Calculations on Cu₂Bi₂O₂SSe (P4mm) (-2.4% [001] uniaxial strain) with rVV10 (remark: without LO-TO splitting) yield a highest optical phonon frequency at Γ of 402 1/cm.

Calculations on Cs₃AuI₂ (I4/mmm) with GGA-PBEsol yield an electron band mass of 0.54 m_0.

Calculations on ZrAu₆Al (P4/mmm) with GGA-PBEsol yield a lowest zone-center optical phonon frequency (negative if imaginary) of 22.00 1/cm.

With r²SCAN, we obtain for Ca₂FeH₆ (Fm3̄m) an average volume per atom of 9 Å3/atom.

With LDA, we obtain for Ca₂GeTe₃ (P3̄m1) an average volume per atom of 29 Å3/atom.

Calculations on CoAuP (P4/nmm) with WC yield an average volume per atom of 14 Å3/atom.

Calculations on FeIn₃ (P4₂/mnm) with PET-OMat-S (machine-learned potential) yield a lowest zone-center optical phonon frequency (negative if imaginary) of 43.73 1/cm.

With GGA-PBEsol, we obtain for PdAuIn₂ (P3̄m1) (ε_biax = +3% in the (0001) plane, all other strains zero) (remark: without LO-TO splitting) a highest optical phonon frequency at Γ of 187 1/cm.

With r²SCAN, we obtain for CN (Pnnm) (ε_biax = -4.5% in the (010) plane, all other strains zero) (remark: without LO-TO splitting) a highest optical phonon frequency at Γ of 1509 1/cm. In experiments on unstrained CN (Pbca), the highest zone-centre phonon is 2340 cm⁻¹ (20 K, Raman spectroscopy).

With HSE06, we obtain for MgAu2S4 (I41/a) a calculated Eg (direct) of 1.561 eV.

With SevenNet-l3i5 (machine-learned potential), we obtain for Y₃Ru₂In (P4/mmm) a K0 of 78 GPa.

Calculations on Hg₂SnTe₂Se₂ (P2) (under an applied pressure of 6 GPa) with HSE06 yield a calculated band gap of 0.7 eV.

Calculations on 3R-MoSe2 (R3m) (+0.75% uniaxial strain along [11-20]) with rev-vdW-DF2 yield a lowest zone-center optical phonon frequency (negative if imaginary) of 164.5 1/cm.

Calculations on MgAl2SnO6 (R3) (+1% biaxial strain in the (0001) plane) with GGA-PBEsol yield an average volume per atom of 10 Å3/atom.

Calculations on Ti6Zn4AlCd (C2/m) with LDA (remark: doubtful: it includes the strain energy of another functional's geometry) yield a heat of formation of -0.2 eV/atom.

With TM, we obtain for Cd₄SeS₂Te (Pm) a mh* (harmonic average over directions) of 0.293 m_0 and a formation energy referenced to the Pm phases of Cd₄Se₃Te and Cd₄S₃Te of -2.554 meV/atom.

Calculations on Sc₃In₃Al₂N₈ (P2/m) (-2% [010] uniaxial strain) with CAM-B3LYP yield a calculated band gap of 6.1 eV.

Calculations on Co₂NiAl₃ (C2/m) with BEEF-vdW yield a lowest zone-center optical phonon frequency (negative if imaginary) of 157.2 1/cm.

Calculations on Rb2SrCd2S4 (C2/m) (+2% biaxial strain in the (001) plane, other dimensions held) with GGA-PBEsol yield an elastic strain energy of 4.810 meV/atom and a direction-averaged in-plane stress σip (positive for tension) of 1.320 GPa.

Calculations on LiMgHgBi (F-43m) with LDA yield an average volume per atom of 21 Å3/atom.

Calculations on RbLiZnS₂ (I4̄m2) with PBEsol+D3 yield an average volume per atom of 21 Å3/atom.

Calculations on CsRbSrCaAs2 (Pmm2) with r²SCAN yield an ω_max(Γ) of the simulation cell of 204.8 1/cm and a formation energy referenced to the P4̄m2 phases of Rb₂SrCaAs₂ and Cs₂SrCaAs₂ of 3.393 meV/atom.

With PET-MAD-S 1.6 (machine-learned potential), we obtain for MgCN₂ (R3̄m) (-0.8% [112̄0] uniaxial strain) an average volume per atom of 11 Å3/atom.

With HISS, we obtain for BaPdGa (P6̄m2) a calculated band gap of 0.0 eV.